rVV10 run on ordered In0.75Ga0.25Te0.5Se0.25S0.25 (space group Cm, monoclinic), [001]–[010] shear strain: +4.5% (remark: doubtful: the gap is so narrow that the bands may be crossed or inverted) finished: calculated VBM–CBM gap = 0.04 eV
HSE06 run on MgZn6S7 (space group R3m, rhombohedral) finished: calculated VBM–CBM gap = 3.42 eV
LDA run on SnO (space group Pmn2_1, orthorhombic), under biaxial strain of +1% in the (001) plane (remark: doubtful: it relaxed to a cell whose proportions differ from the given one's by over 8%) finished: calculated VBM–CBM gap = 1.22 eV; vs expt.: unstrained SnO (P4/nmm): band gap = 0.7 eV
evGW0@r2SCAN run on ordered Hg0.25Zn0.75Se0.25Te0.75 (space group R3m, rhombohedral) finished: calculated VBM–CBM gap = 0.82 eV
CAM-B3LYP run on vacancy-ordered double perovskite Cs2PbCl6, constrained to the Cs2GeCl6 lattice finished: calculated VBM–CBM gap = 5.51 eV
vdW-DF-cx run on ordered Zn0.5Cd0.5P2 (space group Pc, monoclinic), [010]–[001] shear strain: +4.5% finished: calculated VBM–CBM gap = 1.32 eV
HSE06 run on BeInAlTeSe3 (space group P1, triclinic), under an applied pressure of 3 GPa finished: calculated VBM–CBM gap = 2.29 eV
DD-RSH-CAM run on scheelite-type ScVO4 (space group I41/a), +2% biaxial strain in the (110) plane, other dimensions held finished: calculated VBM–CBM gap = 5.02 eV; vs expt.: unstrained ScVO4 (I41/amd): optical gap = 3.49 eV (77 K, lowest band of the luminescence excitation spectrum)
HISS run on Ag2ZnSnS4 (space group Pc) finished: calculated VBM–CBM gap = 2.44 eV
DD-PBE0 run on ordered Mg0.5Cd0.5O (space group R-3m, rhombohedral), under biaxial strain of +2% in the (0001) plane finished: calculated VBM–CBM gap = 3.04 eV
r2SCAN-L run on LaSc3N4 (space group P-43m, cubic), constrained to the YSc3N4 lattice finished: calculated VBM–CBM gap = 2.29 eV
r2SCAN+rVV10 run on CaLaCd2Si2 (space group Imm2) finished: calculated VBM–CBM gap = 0.00 eV
HSE06 run on Au2CuSn (space group R3m, rhombohedral), under biaxial strain of -1.5% in the (10-10) plane finished: calculated VBM–CBM gap = 0.00 eV
HSE06 run on Tl2SrPbBr6 (space group R3, rhombohedral) finished: calculated VBM–CBM gap = 4.33 eV
WC run on K4H3F (space group I4/mmm, tetragonal), under an applied pressure of 1.5 GPa finished: calculated VBM–CBM gap = 3.56 eV
LDA run on HgInBr (space group F-43m, cubic) finished: calculated VBM–CBM gap = 0.00 eV